First-principles data

CaLaGaGeN4 (I-4), no spin; r²SCAN; atomic volume: 13.9 Å^3/atom
InGaS₃ (P3̄m1, No. 164); HSE06+D3; calculated minimum direct band gap: 1.69 eV; density ρ: 4.33 g cm⁻³; energy relative to competing phases: 37 meV/atom [lab value: InGaS3 (P61): band gap 2.73 eV (imaging spectroscopic ellipsometry)]
HfO2: monoclinic HfO2 with 2 F and 1 Ti added, and 1 Hf and 1 O removed, structure 080b5b; our DFT code (PBEsol); ΔE vs. initial structure: -1.03 eV
beta-FeSe (P4/nmm); r²SCAN+rVV10; formation energy: -0.38 eV per atom [lab value: formation enthalpy -69 kJ/mol (298 K)]
ThRh (Cmcm), (111) surface; PBE; workfunction: 3.38 eV
Si: the Si(001) surface with 1 C, 1 Si, 1 Sn and 2 H added, structure 7b2b21; r²SCAN; ΔE vs. initial structure: -0.43 eV
CeIr2Si2 (I4/mmm); r²SCAN; maximum atomic magnetic moment μ_max: 0.78 Bohr magnetons; spontaneous magnetization: 0.00 T; absolute DOS spin polarization at EF: 0.0 %; min(E_non-FM) − EFM: -8 meV per magnetic atom
Zn in GaN; VASP (PBE+U); capture barrier for holes: 0.0383 eV